{"formula": "alpha-quartz GeO2", "sg": "P3_121", "xc": "HSE06", "total magnetic moment per atom [μ_B/atom]": 0.00}
{"formula": "Ga2CoGd", "sg": "Cmmm", "xc": "BEEF-vdW", "remark": "the magnetic order is undecided", "total magnetic moment per atom [μ_B/atom]": 0.00}
{"formula": "Cu2GeSeS2", "sg": "Imm2", "xc": "r2SCAN+rVV10", "total magnetic moment per atom [μ_B/atom]": 0.00}
{"formula": "GaCu3S4", "sg": "I-42m", "xc": "HSE06", "total magnetic moment per atom [μ_B/atom]": 0.19}
{"formula": "SiNF", "sg": "Pmn2_1", "xc": "r2SCAN+rVV10", "total magnetic moment per atom [μ_B/atom]": 0.00}
{"formula": "YCa8", "sg": "I4/mmm", "xc": "PBEsol", "total magnetic moment per atom [μ_B/atom]": 0.00}
{"formula": "PdTi3", "sg": "P4/mmm", "xc": "r2SCAN", "remark": "the magnetic order is undecided", "total magnetic moment per atom [μ_B/atom]": 0.78}
{"formula": "NaMgN", "sg": "P4/nmm", "xc": "r2SCAN", "total magnetic moment per atom [μ_B/atom]": 0.00}
{"formula": "Sn2TiO6", "sg": "P-42_1m", "xc": "r2SCAN+rVV10", "total magnetic moment per atom [μ_B/atom]": 0.00}
{"formula": "V2NaO4", "sg": "Pnma", "xc": "r2SCAN", "total magnetic moment per atom [μ_B/atom]": 0.43}
{"formula": "Al2Ca3As4", "sg": "C2/c", "xc": "r2SCAN+rVV10", "total magnetic moment per atom [μ_B/atom]": 0.00}
{"formula": "Ta3Te2", "sg": "P-4m2", "xc": "r2SCAN+D4", "total magnetic moment per atom [μ_B/atom]": 0.00}
{"formula": "α-TiY2O5", "xc": "PBE0", "total magnetic moment per atom [μ_B/atom]": 0.00}
{"formula": "Ga2NiZr6", "sg": "P-62m", "xc": "r2SCAN+rVV10", "remark": "the magnetic order is undecided", "total magnetic moment per atom [μ_B/atom]": 0.07}
{"formula": "Cu2K3Br6", "sg": "I4/mmm", "xc": "r2SCAN", "total magnetic moment per atom [μ_B/atom]": 0.03}
{"formula": "SbSe2", "sg": "C2/m", "xc": "r2SCAN+rVV10", "total magnetic moment per atom [μ_B/atom]": 0.00}
{"formula": "Sn11CaBa4O16", "sg": "Pm", "xc": "r2SCANh", "total magnetic moment per atom [μ_B/atom]": 0.00}
{"formula": "Ba2Ge3", "sg": "Cmcm", "xc": "r2SCAN", "total magnetic moment per atom [μ_B/atom]": 0.00}
{"formula": "Bi2SnHg", "sg": "Pmmn", "xc": "PBEsol", "total magnetic moment per atom [μ_B/atom]": 0.00}
{"formula": "GaNi2Ba2", "sg": "R-3m", "xc": "vdW-DF-cx", "total magnetic moment per atom [μ_B/atom]": 0.00}
{"formula": "Zr3MgN", "sg": "Pmn2_1", "xc": "r2SCAN", "total magnetic moment per atom [μ_B/atom]": 0.00}
{"formula": "Ga2Ca3Si3O12 garnet", "xc": "HSE06", "total magnetic moment per atom [μ_B/atom]": 0.00}
{"formula": "delafossite AlCuO2", "sg": "R-3m", "xc": "r2SCAN+rVV10", "total magnetic moment per atom [μ_B/atom]": 0.00}
{"formula": "ZrGeTe3", "sg": "R-3", "xc": "r2SCAN+rVV10", "total magnetic moment per atom [μ_B/atom]": 0.00}
{"formula": "Hf3ZrO8", "sg": "I-42m", "xc": "r2SCAN", "total magnetic moment per atom [μ_B/atom]": 0.00}
{"formula": "SnTe2", "sg": "P-3m1", "xc": "r2SCAN+rVV10", "total magnetic moment per atom [μ_B/atom]": 0.00}
{"formula": "AgHg3Cd8Se12", "sg": "P1", "xc": "r2SCANh", "total magnetic moment per atom [μ_B/atom]": 0.00}
{"formula": "WVAsP", "sg": "Pmn2_1", "xc": "r2SCAN+rVV10", "total magnetic moment per atom [μ_B/atom]": 0.00}
{"formula": "CeSi", "sg": "Pnma", "xc": "r2SCAN", "remark": "the magnetic order is undecided", "total magnetic moment per atom [μ_B/atom]": 0.73, "experimental value": "saturation moment per atom = 0.875 μB (orthorhombic FeB-type, single crystal)"}
{"formula": "BeZnSe2", "sg": "I-42d", "xc": "r2SCAN+rVV10", "total magnetic moment per atom [μ_B/atom]": 0.00}
{"formula": "AuPd4B", "sg": "C2/m", "xc": "r2SCAN", "total magnetic moment per atom [μ_B/atom]": 0.00}
{"formula": "TiRh2Cu", "sg": "P4/mmm", "xc": "r2SCAN+rVV10", "total magnetic moment per atom [μ_B/atom]": 0.03}